Computed values

We ran PBEsol+DMFT on K2NiF4-type Sr2VO4 (-0.5% isotropic strain within the (100) plane) and found that its largest long-lived d-shell local moment in the paramagnetic state is 0.701 Bohr magnetons, its largest instantaneous d-shell magnetic moment is 1.578 Bohr magnetons and its mass enhancement m*/m is 2.153.

When Cu2HgTiS2Se2 [Fmm2] is calculated with SevenNet-0 (machine-learned potential), the mean atomic volume is 22.4 Å³ per atom.

We ran PET-OMat-S (machine-learned potential) on Sc7V2Te2 [Imm2] and found that its mean atomic volume is 22.9 Å³ per atom.

We ran mTASK on delafossite CuAlO2 [R-3m] (uniaxial [0001] strain of -2%) (remark: doubtful) and found that its directional harmonic mean hole mass ⟨1/mh*⟩⁻¹ is 2.807 m_0. Experimentally, unstrained CuAlO2 (delafossite 3R, R-3m) has a hole mass of 0.6 m_e (single crystal, in the basal plane, 300 K, ARPES).

We ran TM on Nb4Cr [I4/m] and found that its density of states within about 0.2 eV of the Fermi energy is 1.276 states/eV per atom.

When AsS [P63mc] is calculated with HSE06+D3(BJ) (remark: doubtful: it includes the strain energy of another functional's geometry), the enthalpy of formation is 0.50 eV atom⁻¹. In experiments on AsS (realgar (β)), the formation enthalpy is -33.6 kJ/mol (298 K).

When Ca2CrSbO6 [C2/m] is calculated with HSE06, the calculated band gap is 3.43 eV.

When HfMnIr2Co2Ga2 [P-4m2] is calculated with PBEsol, the net magnetization is 0.63 μB/atom.

When Al5PtNi2 [I4/mmm] is calculated with r2SCAN, the density of states within about 0.2 eV of the Fermi energy is 0.233 states/eV per atom, the isotropic shear modulus μ (Hill approximation) is 69.85 GPa, the Young's modulus (Voigt–Reuss–Hill average) is 183.0 GPa, the elastic modulus C11 is 251.5 GPa, the elastic modulus C12 is 102.0 GPa and the elastic modulus C13 is 135.1 GPa.

We ran rVV10 on C6H2F4O2 [P21/c] and found that its lowest zone-center optical phonon frequency (negative if imaginary) is 47.15 cm^-1.

When Ta4Ru2NiAl9 [P4mm] is calculated with PBEsol, the mean atomic volume is 15.0 Å³ per atom.

We ran r2SCAN on Ta2Ru4NiIr [P4/mmm] and found that its ρ is 14.84 g/cm3, its mean nearest-neighbor separation is 2.690 Å, its a-axis lattice constant is 3.863 Å, its length of lattice vector c is 7.626 Å and its average distance from the Ir site to its 12 nearest neighbors is 2.745 Å.

When BaPbF6 [R-3] is calculated with r2SCAN, the electron effective mass is 0.80 m_0.

When Au8Ag [I4/mmm] (uniaxial [110] strain of -0.5%) is calculated with PET-OMat-S (machine-learned potential) (remark: doubtful: it relaxed to a cell whose proportions differ from the given one's by over 8%), the mean atomic volume is 18.0 Å³ per atom.

We ran SevenNet-l3i5 (machine-learned potential) on ZrTi3N2 [Imma] and found that its mean atomic volume is 13.4 Å³ per atom.

We ran HSE06 on Cd5Cu [P4/mmm] and found that its density of states within about 0.2 eV of the Fermi energy is 0.312 states/eV per atom.